First-principles data

- ScAuGe (space group P6₃mc, hexagonal), 5 GPa: r2SCAN volume 17.9 Å^3/atom [measured: ScAuGe (P63mc) at ambient pressure: volume = 18.34 Å³/atom (diffraction)]
- ScCdInO₄ (space group R3m, rhombohedral), 3 GPa: PBE volume 13.9 Å^3/atom
- ScLuAl2O6 (space group P4/mmm): SevenNet-0 (machine-learned potential) volume 9.9 Å^3/atom
- ZrC (space group P6₃mc, hexagonal), initialized in form 1 of P63mc: MACE-MPA-0 (machine-learned potential) volume 16.0 Å^3/atom [measured: ZrC (Fm-3m): volume = 12.98 Å³/atom (298 K, diffraction)]
- Li₃Mg₅ (space group P3m1, trigonal): PBE volume 21.8 Å^3/atom
- delta2-MoN, -2.25% (11-20) biaxial strain: PBE volume 9.8 Å^3/atom [measured: unstrained MoN (P63mc): volume = 10.01 Å³/atom (diffraction)]
- La₄N₃F₃ (space group P2/m, monoclinic), -1.5% (001) biaxial strain: PET-MAD-S 1.6 (machine-learned potential) volume 17.4 Å^3/atom
- In₂GaSb₃ (space group I-4m2, tetragonal), +1% (001) biaxial strain: PBE volume 34.6 Å^3/atom
- CeAl4 (space group I4/mmm): rev-vdW-DF2+U volume 20.2 Å^3/atom
- SnBi2Se4 (space group I-4m2): PET-OMat-S (machine-learned potential) volume 30.0 Å^3/atom
- InGa₂P₃ (space group I-4m2, tetragonal), +1.5% (110) biaxial strain: PBEsol volume 22.1 Å^3/atom
- AuNiO₂ (space group P6₃/mmc, hexagonal): RPBE (remark: doubtful) volume 12.1 Å^3/atom
- AlGaP2 (space group P3m1): PBE volume 20.9 Å^3/atom
- magnetite (Fe3O4) (space group Fd-3m), at 6 GPa: PET-OMat-S (machine-learned potential) volume 10.9 Å^3/atom [measured: Fe3O4 (Fd-3m) at ambient pressure: volume = 10.49 Å³/atom (diffraction)]
- AgH₂N (space group P4₂/ncm, tetragonal): PBE+D3(BJ) volume 9.0 Å^3/atom
- TaMo (space group Cmmm, orthorhombic), +1.5% (100) biaxial strain: PET-OMat-S (machine-learned potential) volume 17.2 Å^3/atom
- CaF2-type CoSi₂, 12 GPa: GFN1-xTB (tight binding) volume 12.9 Å^3/atom [measured: CoSi2 (Fm-3m) at ambient pressure: volume = 12.87 Å³/atom (diffraction)]
- ordered AlP₀.₇₅Sb₀.₂₅ (space group R3m, rhombohedral): PBE volume 23.0 Å^3/atom
- Cs2Sn2Cl3Br3 (space group P4mm), +0.8% biaxial strain in the (110) plane: PBEsol volume 36.6 Å^3/atom
- CsAuCuCl₃ (space group Ama2, orthorhombic): PBE volume 32.0 Å^3/atom
- ScBa2BiO6 (space group Fm-3m), P4/mmm order with 100% unlike pairs: r2SCAN volume 14.8 Å^3/atom
- WAl₅ (space group P6₃22, hexagonal), +1.6% axial strain in the [0001] direction: LDA volume 15.0 Å^3/atom
- Mg₂SnGeN₄ (space group Pc, monoclinic): PBEsol volume 12.8 Å^3/atom
- CdIn₂SnO₆ (space group P-6m2, hexagonal): r2SCAN+D3(BJ) volume 13.6 Å^3/atom
- Al₃Ta₃N₈ (space group P-6, hexagonal): CHGNet 0.3.0 (machine-learned potential) volume 14.2 Å^3/atom
- Mg2Cd3Sn3O8 (space group P4mm): PBE+D3(BJ) volume 16.1 Å^3/atom
- ordered NiS₀.₅Se₀.₅ (space group P-6m2, hexagonal), 1.5 GPa: PBEsol volume 13.6 Å^3/atom
- beta-SnSe, +0.8% (010) biaxial strain: rev-vdW-DF2 volume 27.2 Å^3/atom [measured: unstrained SnSe (Fm-3m): volume = 27.27 Å³/atom (diffraction)]
- Mo₃Ru₆Co (space group P3m1, trigonal), -1.5% (0001) biaxial strain: PET-OMat-S (machine-learned potential) volume 13.9 Å^3/atom
- SrTiO₃ (space group P4mm, tetragonal): PBEsol+U (remark: doubtful) volume 11.9 Å^3/atom [measured: SrTiO3 (Pm-3m): volume = 11.91 Å³/atom (diffraction)]
- In2GaAlS6 (space group P-6m2), at 2 GPa: PBEsol volume 20.2 Å^3/atom
- Hf₂Mo₂CN₃ (space group P-6m2, hexagonal), -3% axial strain in the [11-20] direction: PET-MAD-S 1.6 (machine-learned potential) volume 10.9 Å^3/atom